Simulation summary

When Pt3NiGe2Si2 (Pm) (-1.2% uniaxial strain along [001]) is calculated with PBEsol, the volume is 15 Å³/atom.
We ran r²SCAN+D3(BJ) on Bi2S3 (R-3m) ((0001) plane strained biaxially by +0.75%) and found that its volume is 26 Å³/atom. In the lab, unstrained Bi2S3 (Pnma) shows a volume of 25.36 Å³/atom (diffraction).
We ran PET-MAD-S 1.6 (machine-learned potential) on K2RbBiF6 (Fm-3m) and found that its volume is 23 Å³/atom.
When Rb2BrI (P4/mmm) is calculated with r2SCAN, the volume is 46 Å³/atom.
We ran PBE+D3(BJ) on antifluorite Rb2Se ((110) plane strained biaxially by +2.4%) and found that its volume is 44 Å³/atom. Measurements on unstrained Rb2Se (Fm-3m) find a volume of 42.97 Å³/atom (diffraction).
We ran rev-vdW-DF2 on Ge2SSe (Pmn21) (-3% biaxial strain in the (010) plane) and found that its volume is 21 Å³/atom.
When YScGa4N6 (Cm) ((001) plane strained biaxially by -2.4%) is calculated with MACE-MPA-0 (machine-learned potential), the volume is 13 Å³/atom.
We ran rigid-ion Morse (force field) on TiGeSiO6 (P2) (-1% uniaxial strain along [010]) and found that its volume is 17 Å³/atom.
When HfZrCoP (Pm) is calculated with MACE-MPA-0 (machine-learned potential), the volume is 16 Å³/atom.
When Ge3Si (P3m1) is calculated with PBE, the volume is 23 Å³/atom.
When L12 Ni3Ge is calculated with PET-OMat-S (machine-learned potential), the volume is 11 Å³/atom.
We ran LDA+U on SrCu2O2 (I41/amd) and found that its volume is 14 Å³/atom.